r2SCAN predicts that Ca<sub>3</sub>Au<sub>2</sub>AgIn<sub>3</sub> (space group P-62m, #189) has a cell parameter a of 7.981 angstrom, a lattice parameter c of 3.881 angstrom, a theoretical density of 7.497 g/cm^3 and an average nearest-neighbor distance of 2.971 angstrom.
PBEsol gives Cr4RuIr4 (space group Imm2) an atomic volume of 13 Å³/atom.
rVV10 predicts that urea phase IV (CH<sub>4</sub>N<sub>2</sub>O) has a cell parameter a of 4.125 angstrom, a unit cell dimension b of 6.892 angstrom, a lattice parameter c of 4.719 angstrom, a theoretical density of 1.486 g/cm^3 and an average nearest-neighbor distance of 1.084 angstrom.
B1WC gives Sr2CuF6 (space group Cmce) (+1% uniaxial strain along [100]) a theoretical VBM–CBM gap of 4.4 eV.
EAM (force field) predicts that Ta2Mo5 (space group R-3m) (-2% biaxial strain in the (10-10) plane) has an elastic strain energy of 16.46 meV per atom and a ⟨σ<sub>∥</sub>⟩ (tension positive) of -8.243 GPa.
MS0 gives Co<sub>2</sub>AlSn<sub>2</sub> (space group P-3m1, #164) an E<sub>f</sub> of -0.2 eV/atom.
HISS gives FeCo<sub>4</sub>Cu<sub>8</sub> (space group C2/m, #12) (pressurized to 8 GPa) a D(E) averaged from about 0.4 eV below to about 0.4 eV above E<sub>F</sub> of 0.234 states/eV per atom, a spin polarisation near the Fermi level of -17.39 % and a maximum atom-resolved spin moment of 3.219 Bohr magnetons.
WC gives InGa2 (space group I4/mmm) a D(E) averaged from about 0.2 eV below to about 0.2 eV above E<sub>F</sub> of 0.378 states/eV per atom and a Fermi velocity averaged over the Fermi surface of 11.62 10⁵ m/s.
r2SCAN predicts that A15 Mo<sub>3</sub>Pt ((001)-plane biaxial strain: +1%) has a D(E) averaged from about 0.2 eV below to about 0.2 eV above E<sub>F</sub> of 1.044 states/eV per atom, an elastic strain energy of 4.971 meV per atom and a ⟨σ<sub>∥</sub>⟩ (tension positive) of 5.323 GPa.
r2SCAN+rVV10 predicts that CuNiO<sub>2</sub> (space group Pmmm, #47) (+1% strain applied along the [010] axis) has a D(E) averaged from about 0.4 eV below to about 0.4 eV above E<sub>F</sub> of 0.493 states/eV per atom.
LDA gives Li<sub>3</sub>SbSSe<sub>3</sub> (space group R3m, #160) an E<sub>f</sub> of -0.7 eV/atom.
Experiment gives C3S8 (P-1) a volume of 20.98 Å³/atom (diffraction). LDA predicts that C<sub>3</sub>S<sub>8</sub> (space group P-1, #2) has an atomic volume of 18 Å³/atom.
HSE06 gives ScPt<sub>2</sub>Ga (space group Cmcm, #63) a theoretical VBM–CBM gap of 0.0 eV.
mBJ gives Sr<sub>3</sub>As<sub>2</sub>O<sub>8</sub> (space group R-3m, #166) (keeping the Sr<sub>3</sub>Nb<sub>2</sub>O<sub>8</sub> lattice) a theoretical VBM–CBM gap of 5.6 eV.
r2SCAN+rVV10 gives SnPt<sub>3</sub>S<sub>8</sub> (space group C2/m, #12) ((100)-plane biaxial strain: -1.2%) a theoretical smallest direct gap of 1.290 eV.
optB88-vdW predicts that PdAu<sub>2</sub>Sn<sub>4</sub> (space group R-3m, #166) (keeping the PdAu<sub>2</sub>In<sub>4</sub> lattice) has a D(E) averaged from about 0.2 eV below to about 0.2 eV above E<sub>F</sub> of 0.405 states/eV per atom.
HSE06 gives CuPN<sub>2</sub> (space group I-42d, #122) (biaxially strained by +1.6% in the (100) plane, cell otherwise fixed) an average nearest-neighbor distance of 1.773 angstrom, a shortest center-to-vertex distance in the N coordination polyhedron of 1.647 angstrom and a longest N–X distance (X = first-shell neighbor) of 1.650 angstrom.
HSE06 gives Au4BSi (space group C2/m) an E<sub>f</sub> of 0.4 eV/atom.
v2-sregTM predicts that Rb<sub>3</sub>AsS<sub>4</sub> (space group I-43m, #217) (remark: doubtful) has an electron band mass of 0.52 m₀.
LDA predicts that Li<sub>5</sub>PS (space group P4/mmm, #123) has an atomic volume of 13 Å³/atom.
r2SCAN-L gives CS<sub>2</sub> (space group P6<sub>3</sub>/mmc, #194) (pressurized to 1.5 GPa) a theoretical VBM–CBM gap of 0.0 eV.
PET-OMat-S (machine-learned potential) predicts that Co<sub>3</sub>AgCu<sub>3</sub> (space group I4mm, #107) has an elastic stiffness coefficient c<sub>44</sub> of 73.87 GPa, a Poisson's ratio (Hill) of 0.338, a polycrystalline longitudinal elastic wave velocity v<sub>l</sub> of 4.894 km/s, a v<sub>t</sub> (polycrystal) of 2.422 km/s and a Debye temperature from elastic constants of 350.9 K.
rev-vdW-DF2 gives SrBi<sub>2</sub>O<sub>4</sub> (space group C2/m, #12) an electron band mass of 0.45 m₀.
Measurements on unstrained ZnGeP2 (I-42d) find a volume of 20.05 Å³/atom (diffraction). r2SCAN gives chalcopyrite ZnGeP<sub>2</sub> (+2% strain applied along the [110] axis) an atomic volume of 20 Å³/atom.